Calculated properties

Formula & Symmetry & Case & Functional & Remark & Result & experiment \\
\hline
tetragonal O$_2$Th & #139 & O-site Cl, (001)-oriented, in-plane biaxial strain of -2%, 1 of 16 sites doped & AM05 & - & net spin moment of the cell 0.999 μB; largest spin moment on one atom 0.076 μB & - \\
cubic PbZn & #221 & neutral interstitial O, 32-atom host supercell & r2SCAN meta-GGA & - & density of states within about 0.4 eV of the Fermi level 0.427 states/eV per atom & - \\
HLiO & - & neutral H-site vacancy in a sheet, 24-atom host supercell & r2SCAN meta-GGA & - & net spin moment of the cell 1 μB; largest spin moment on one atom 0.763 μB & - \\
L12 Pd$_3$Sc & - & - & DFT (PBEsol) & - & formation energy -0.86 eV per atom & - \\
BN & F-43m & (110) surface, 10.3 Å film & DFT (PBE) & - & ionization potential 6.63 eV & - \\
monoclinic Hf$_3$S$_5$Se$_3$W & #6 & - & PBE+D3(BJ) & - & formation energy -1.15 eV per atom & - \\
rhombohedral PbSSeSn & #160 & (11-20) surface, 8.4 Å slab & HSE06 hybrid DFT & - & ionization potential 4.74 eV & - \\
tetragonal Ru$_2$TaTi & #123 & - & DFT (PBEsol) & - & density of states within about 0.2 eV of the Fermi level 0.833 states/eV per atom; mean Fermi velocity 2.957 10⁵ m/s & - \\
gamma′-Fe$_3$NPd & - & - & DFT (PBE) & - & density of states within about 0.4 eV of the Fermi level 0.906 states/eV per atom; spin polarisation near the Fermi level -63.06 %; largest spin moment on one atom 2.615 μB & - \\
monoclinic Cu$_5$Ni$_2$ & #12 & - & r2SCAN+rVV10 & doubtful: it includes the strain energy of another functional's geometry & formation energy 0.03 eV per atom & - \\
La2MgIn9 & P-3m1 & neutral Mg-on-In antisite (next to 8 In, 3 La and 1 Mg), 36-atom cell, from the pure elements & DFT (PBE) & - & formation energy 0.19 eV & - \\
triclinic Ba$_4$Pb$_3$S$_8$Sn & #1 & - & PET-OMat-S (machine-learned potential) & - & formation energy -1.32 eV per atom & - \\
trigonal GaN$_2$Sc & #156 & (11-20) surface, 6.8 Å slab & DFT-LDA & - & ionization potential 4.75 eV & - \\
hexagonal STi & #187 & - & PET-OMAD-S (machine-learned potential) & - & volume 14.3 Å³ per atom & STi (R-3m): volume 14.86 Å³/atom (diffraction) \\
monoclinic HfN$_2$Ti & #12 & Hf-site W, 12.5% W doping & DFT (PBEsol) & - & density of states within about 0.4 eV of the Fermi level 0.383 states/eV per atom & - \\
trigonal C$_2$SiTi & #156 & (11-20) surface, 8.1 Å slab & DFT (PBE) & doubtful: it includes the strain energy of another functional's geometry & surface energy 1.94 J/m² & - \\
K6ZnS4 & P63mc & As substituting for S (7-fold site), 12.5% As & PBE+D3 & - & net spin moment of the cell 1 μB; largest spin moment on one atom 0.306 μB & - \\
orthorhombic Ge$_2$SSe & #31 & S-site Cl, 25% Cl doping & DFT-LDA & - & calculated widest gap near the Fermi level 0.346 eV; calculated gap between filled and empty levels 0.000 eV & undoped Ge2SSe (alloy, Pnma): band gap 1.28 eV (optical absorption) \\
monoclinic GeO$_4$Sn & #14 & - & PBE+D3 & doubtful: it includes the strain energy of another functional's geometry & formation energy -1.70 eV per atom & - \\
orthorhombic CdMgO$_4$Zn$_2$ & #38 & (010) surface, 8.0 Å slab & r2SCAN0+D4 & - & electron affinity 4.62 eV & - \\
C14 Mn$_2$Zr & - & (10-10) surface, 8.4 Å slab & DFT (PBEsol) & - & density of states within about 0.2 eV of the Fermi level 1.247 states/eV per atom; spin polarisation near the Fermi level 10.17 %; largest spin moment on one atom 3.010 μB & - \\
rhombohedral InKS$_2$ & #166 & (11-20) surface, 3.9 Å slab & DFT (PBEsol) & - & ionization potential 5.22 eV & - \\
tetragonal FeHgPt$_2$ & #123 & (110) surface, 8.1 Å slab & DFT-LDA & doubtful: it includes the strain energy of another functional's geometry & surface energy 2.27 J/m² & - \\
monoclinic Si$_4$Sn & #8 & neutral Si-site vacancy (site 7 of 8), in the silicon-rich limit, using a cell of 30 atoms & SCAN & doubtful: it includes the strain energy of another functional's geometry & formation energy 2.08 eV & - \\